Computed values

compound; symmetry; functional; result; experimental value
Cs1 Sc1 Se2; P6₃/mmc; r2SCAN+rVV10; net spin moment 0.0 μB/atom; -
Fe2 Na2 Ni1 O5; P2₁/m; hybrid DFT (HSE06); E_g^HSE06 2.78 eV; -
HgAu2S2; P212121; r2SCAN+rVV10; volume per atom 23 Å³/atom; -
Fr2Sr2BiAs; Pmma; the RPA on the volume (on PBEsol's orbitals); volume in the random-phase approximation 45.71 Å³/atom; -
Cl6 Cr1 Pd1; R3; r2SCAN+U; calculated minimum direct band gap 0.70 eV; -
ZnP2O6; I-42m; DFT (r2SCAN); net spin moment 0.0 μB/atom; -
Cu3 F12 Tl4; R3̄; DFT (r2SCAN); formation energy from the elements -1.9 eV/atom; -
Cs5 Gd1 O4; P4₂/n; DFT (PBE); "maximum magnetic moment on an individual atom 6.73 μB; saturation magnetic polarisation J_s 0.22 T; energetic preference for ferromagnetism over the lowest-lying alternative ordering 0.0 meV per magnetic atom"; -
O4 Si1 Zr1; R3̄m; r2SCAN+D4; volume per atom 20 Å³/atom; O4 Si1 Zr1 (I41/amd): volume 10.90 Å³/atom (diffraction)
γ-LiFeO₂; I4₁/amd; r2SCAN with spin-orbit coupling in second variation; "MCA constant K at the r²SCAN level 0.88 MJ/m³; magnetic anisotropy energy (MAE) per magnetic atom calculated with the r²SCAN functional 0.197 meV; r2SCAN m_orb at the site with the largest local moment 0.015 μB"; -
I1 Ir1 Se1; P4₂/mmc; r2SCAN+D4; volume per atom 26 Å³/atom; -
Ba2 Co4 La2 O11; Cmmm; DFT (r2SCAN); formation energy from the elements -2.3 eV/atom; -